Calculated properties

r2SCAN+rVV10 predicts that the (20-1) monoclinic AgBa6S5 surface (space group C2/m) has a surface formation energy of 0.68 J/m².

DFT (r2SCAN) gives PbBe2(PO4)2 (space group P21/c) a ΔH_f of -2.55 eV per atom.

the study of doping limits (r2SCAN+rVV10, against HSE06's band edges) gives monoclinic SnGa4Se7 (space group Pc) an n-type pinning energy below the CBM of 0.57 eV and a Fermi-level limit for hole doping, measured upward from the top of the valence band of 0.49 eV.

r2SCAN+rVV10 gives monoclinic GaNiS2Cl (space group Cc) a D_calc of 3.80 g cm⁻³, a decomposition energy (negative if stable) of 8 meV atom⁻¹, a cohesive energy of the solid of 3.94 eV per atom and a N(E_F) of 0.00 per eV per atom.

DFT (r2SCAN) predicts that cubic CuIrSc2 (space group Fm-3m) has a shear modulus μ of 48 GPa and a tensile modulus of 129 GPa.

r2SCAN+rVV10 predicts that tetragonal SnZnAg2S4 (space group I-4) has a K_0 of 65 GPa.

HSE06+D3 gives MgInI3 (space group R-3) a calculated energy band gap of 2.64 eV.

r2SCAN+rVV10 predicts that CuAlS2 (space group Pna21) has a cell volume per atom of 18.2 Å3/atom. In experiments on CuAlS2 (I-42d), the volume is 18.38 Å³/atom (diffraction).

DFT (r2SCAN) predicts that FeCoSi2 (space group P21) has a magnetization M of 0.27 Bohr magnetons per atom.

r2SCAN, against HSE06's band edges predicts that an interstitial H atom (H_i) in tetragonal HfCu2K2Te4 (space group P42/mcm) has an acceptor CTL w.r.t. VBM of 0.88 eV and an ionization energy of the deepest defect level, measured from the nearer band edge of 0.88 eV.

DFT (r2SCAN) predicts that rhombohedral MoNbTiN3 (space group R3c) has a cell volume per atom of 10.2 Å3/atom.

hybrid DFT (HSE06) predicts that tetragonal Nd3Ge2Si4N11 (space group P4bm) (remark: 4f levels left out) has a calculated energy band gap of 3.96 eV.

r2SCAN+U ΔSCF, scaled to measurement gives orthorhombic AlLaCaO4 (space group Pnma) an est. first 4f-to-5d transition energy of Ce(III) in absorption of 3.21 eV.

r2SCAN+rVV10 gives Mo2N3 (space group P63/mmc) a magnetization M of 0.00 Bohr magnetons per atom.

r2SCAN+U predicts that the (001) wadsleyite-type Mn2GeO4 surface has a valence band maximum below the vacuum level of 5.22 eV.

DFT (r2SCAN) predicts that strontium oxyapatite (Sr10O25P6) has a D_calc of 4.02 g cm⁻³, a decomposition energy (negative if stable) of 16 meV atom⁻¹ and a cohesive energy of the solid of 5.80 eV per atom.

hybrid DFT (HSE06) gives trigonal In17EuSbSe8S9 (space group P3m1) a calculated energy band gap of 1.07 eV.

hybrid DFT (HSE06) predicts that orthorhombic Th2SrBaRb2Cs2O8 (space group Pma2) has a calculated E_g^dir of 4.76 eV and a bandgap calculated with spin–orbit coupling (SOC) of 4.48 eV.

DFT (r2SCAN) gives NaCoTiO4 (space group Pmmn) a cell volume per atom of 11.4 Å3/atom.

DFT (r2SCAN) gives the neutral Ga vacancy (V_Ga) in monoclinic Ir3Ga2Se4 (space group P21/c) (Ga-rich) an energy of formation of 3.34 eV.

r2SCAN+rVV10 predicts that Ti16N17 (space group I4/m) has a shear modulus μ of 198 GPa and a tensile modulus of 483 GPa.

DFT (r2SCAN) predicts that chalcopyrite CdSiAs2 has a ΔH_f of -0.20 eV per atom. In experiments on it, the formation enthalpy is -74.5 kJ/mol.

DFT (r2SCAN) predicts that the (110) surface of PbSi9O20 (space group I-4) (remark: may be polar) has a surface formation energy of 1.58 J/m².

DFT (r2SCAN) gives the (023) surface of La15TcO16Se4S8 (space group Pm) (remark: may be polar) a surface formation energy of 0.74 J/m².